Simulation summary

| formula | symmetry | system | measured | functional | remark | theoretical E_gap [eV] |
|---|---|---|---|---|---|---|
| orthorhombic Al2Ga2PAs2Sb | Amm2, no. 38 | 1/1 SL | - | HSE06 | - | 0.9 |
| MgSnO3 | Cm | - | MgSnO3 (phase not stated): optical gap = 3.38 eV (film, direct allowed, spray-deposited from 1:1 Mg:Sn solution, annealed at 500 C, Tauc plot) | r²SCAN | - | 2.3 |
| orthorhombic Al2O3 (aluminium oxide) | Cmc21, no. 36 | - | Al2O3 (phase not stated): band gap = 9.2 eV | GW (G0W0@PBE) | - | 7.1 |
| tetragonal In4P2SbAs | P-4m2, no. 115 | 1/1 SL | - | PBE | - | 0.0 |
| monoclinic GaAlS3 | Cc, no. 9 | - | - | LDA | - | 1.9 |
| 3R-tungsten(IV) selenide | - | - | WSe2 (2H, P63/mmc): band gap = 1.3 eV (time-resolved ARPES) | HSE06@PBE | - | 1.3 |
| HfGeSi | F222 | - | - | LDA | - | 0.0 |
| rhombohedral ScInGa2O6 | R3, no. 146 | 1/1 SL | - | rSCAN | - | 3.4 |
| trigonal Cd2ZnS3 | P3m1, no. 156 | - | - | revPBE+D3(BJ) | - | 1.4 |
| monoclinic CeYCu2Zn2P4 | Pm, no. 6 | 1/1 SL | - | r²SCAN | - | 0.0 |
| GeSb2Te4 (GST-124) | - | free-standing 2D crystal, bilayer, 0° twist, Te atop Te | - | HSEsol | doubtful: the step to a band edge, which was taken from another method's bands, may not hold here | 0.0 |
| 3R-molybdenum(IV) selenide | - | - | MoSe2 (3-layer polytype, R3m): optical gap = 1.4 eV (nanostructure, 2 layers, 4 K, photoluminescence) | r2SCAN+rVV10 | - | 0.8 |
| orthorhombic CaLaPbSn5 | Pmmm, no. 47 | 2/2 SL | - | r²SCAN | - | 0.0 |
| trigonal In2AlBN4 | P3m1, no. 156 | 2/2 SL | - | PBE | doubtful: the gap is so narrow that the bands may be crossed or inverted | 0.0 |
| CdHgS2 | Pmc21 | 1 + 1 superlattice | - | WC | - | 0.1 |
| CsKPtC2 | P2/c | 2 + 2 superlattice | - | PBE | - | 1.2 |
| monoclinic PdBr2 (palladium dibromide) | C2/c, no. 15 | - | - | HSE06@PBE | - | 1.7 |
| NbSeTe | - | free-standing 2D crystal | - | SCAN | - | 0.0 |
| Bi2Se2Te | - | sheet, two layers, parallel, Se over Te | - | PBE0@PBE | - | 1.7 |
| tetragonal SnSi2GeO8 | P-4m2, no. 115 | 2/2 SL | - | HSE06@PBE | - | 5.2 |
| hexagonal BaLaAl2Si2 | P6mm, no. 183 | 1/1 SL | - | r²SCAN | - | 0.0 |
| C (carbon) | - | free-standing 2D crystal, bilayer, 0° twist, C atop C | - | rSCAN | - | 0.0 |
| InAlSb2 | R3m | - | - | PBE | - | 0.2 |
| PtNiSiGe | Pm | 1 + 1 superlattice | - | PBE | - | 0.0 |